PBEsol run on Ba6ZrSe6S2 (space group I4/mmm) finished: B0 = 39 GPa
SCAN+rVV10 run on YSH (space group P63/mmc), +1% biaxial strain in the (11-20) plane finished: strain energy per atom = 1.455 meV atom⁻¹, average in-plane stress (tensile positive) = 2.091 GPa
PET-OMat-S (machine-learned potential) run on rhombohedral SrBa₂Zn₂Ga₂ (space group R3̄m, #166) finished: volume per atom = 35 Å³ per atom
PBEsol run on rhombohedral Pb₂Si₃Ge₅ (space group R3m, #160) (remark: without LO-TO splitting) finished: top zone-centre optical mode = 371 cm^-1
SevenNet-l3i5+D3(BJ) (machine-learned potential) run on monoclinic In₄AlAs₃Sb₂ (space group Cm, #8) finished: Debye temperature from elastic constants = 199.2 K
HSE06 run on tetragonal Mn₄Pd₃Cu (space group P4/mmm, #123) (remark: not the ground state) finished: largest atomic spin magnetic moment = 4.464 μ_B
r²SCAN run on orthorhombic Hf₆Nb₂WIn₃ (space group Cmmm, #65) finished: lowest ω_opt(Γ) (< 0 if imaginary) = 58.86 cm^-1
PBEsol run on cubic CaF₂ (space group Fm3̄m, #225) finished: volume per atom = 13 Å³ per atom [expt.: volume 13.59 Å³/atom (diffraction)]
r²SCAN+D4 run on tetragonal AgZn₂GaSe₄ (space group I4̄2m, #121), +1.2% strain applied along the [110] axis finished: calculated Eg^dir = 1.289 eV
WC run on YLaCu (space group Cmcm) finished: volume per atom = 26 Å³ per atom
r²SCAN run on triclinic AgSO₄ (space group P1̄, #2), (010)-plane biaxial strain: +3% (remark: without LO-TO splitting) finished: top zone-centre optical mode = 1110 cm^-1 [expt.: unstrained AgSO4 (beta, monoclinic CuSO4-related, P21/c): highest zone-centre phonon 1184 cm⁻¹ (powder, Raman spectroscopy)]
optB88-vdW run on tetragonal MgSc₄Zr (space group P4/mmm, #123) finished: volume per atom = 23 Å³ per atom
PBEsol run on monoclinic ZnCdSn₂P₂As₂ (space group C2, #5), +2% strain applied along the [001] axis finished: strain energy per atom = 1.679 meV atom⁻¹, uniaxial stress (tension positive) = 1.098 GPa
r²SCAN run on hexagonal Y₂Co₂Te (space group P6̄m2, #187) finished: magnetization M = 0.5 Bohr magnetons per atom
HSE06 run on orthorhombic Ti₃MoW₂Ge₂Si (space group Amm2, #38) finished: heat of formation = -0.5 eV per atom
r²SCAN run on FrLuTe2 (space group P63/mmc) finished: lowest ω_opt(Γ) (< 0 if imaginary) = 24.75 cm^-1, ε∞ (isotropic average) = 6.046, direction-averaged n(0) = 2.459, birefringence n∥ − n⊥ relative to the optic axis = -0.181
optB88-vdW run on cubic TaV₄W (space group F4̄3m, #216) finished: calculated band gap = 0.0 eV
HSE03 run on CrB-type NiB, +4.5% shear deformation between [010] and [100] finished: density of electronic states g(E) within roughly 0.2 eV on either side of the Fermi level = 0.208 states/eV per atom, mean Fermi speed = 6.245 10⁵ m/s, strain energy per atom = 7.058 meV atom⁻¹, τ_shear = 6.399 GPa
HSE06 run on InAl3P3Sb (space group P3m1), on the lattice of InGa3P3Sb finished: lowest ω_opt(Γ) (< 0 if imaginary) = 51.07 cm^-1
evGW0@r²SCAN run on InAlBP3 (space group Cm) finished: calculated Eg^dir = 1.678 eV
SCAN run on cubic MgCd₃ (space group Pm3̄m, #221) finished: density of electronic states g(E) within roughly 0.2 eV on either side of the Fermi level = 0.343 states/eV per atom, mean Fermi speed = 12.80 10⁵ m/s
r²SCAN run on tetragonal SrCoRuGe₂ (space group I4̄m2, #119) finished: bulk resistivity × MFP, c direction = 12.72 10⁻¹⁶ Ω m²
vdW-DF run on tetragonal Sc₃CuNi₂ (space group P4/mmm, #123) finished: density of electronic states g(E) within roughly 0.2 eV on either side of the Fermi level = 0.724 states/eV per atom
SevenNet-l3i5 (machine-learned potential) run on rhombohedral RbZn₂BO₃Br₂ (space group R32, #155) finished: B0 = 27 GPa